compound; space group; system; theory; theoretical band gap [eV]; lab value
Cu2CdGeSSe3; No. 8; under 1 GPa pressure; DFT-r2SCAN; 0.35; -
PoSe2; C2/m; -; DD-r²SCANH; 0.92; -
Hf2CrN3; Immm; +1.5% biaxial strain in the (001) plane; DFT-HSE06; 0.00; -
YAgNiB2C; No. 119; -; HSE12s; 0.00; -
Li4HF3; No. 221; -; DFT-HSE06; 8.62; -
CaPdAg4; No. 216; -; OFR2; 0.00; -
Pt2AgGa2; No. 164; constrained to the Pt2ZnGa2 lattice; DFT-HSE06; 0.00; -
wurtzite ZnTe; P63mc; -0.75% uniaxial strain along [11-20]; TASK; 2.63; ZnTe (P63mc): band gap 2.3 eV (nanostructure, micro-photoluminescence of single nanowires at room temperature)
ZnAlBO4; No. 82; -; DFT-PBEsol; 4.00; -
rhombohedral BaTiO3; -; +2.4% equibiaxial strain in (0001); r²SCANh; 3.85; unstrained BaTiO3 (perovskite, P4mm): band gap 3.3 eV (approximate)
HfNb2TaN4; P3m1; on the lattice of HfNb2VN4; MS0; 0.00; -
Mn3ZnC; No. 221; -; vdW-DF-C09; 0.00; -
GaAl3N4; No. 115; -; DFT-r2SCAN; 3.83; Al0.75Ga0.25N (alloy, wurtzite, P63mc): band gap 5.25 eV (film, 300 K, deep-UV photoluminescence)
Sb3GaSeS3Te2; No. 8; -; rVV10; 0.47; -
MgZn2Al3; No. 65; constrained to the MgZn2Ga3 lattice; OFR2; 0.00; -
GaAlN2; No. 160; -; DFT-HSE06; 3.89; -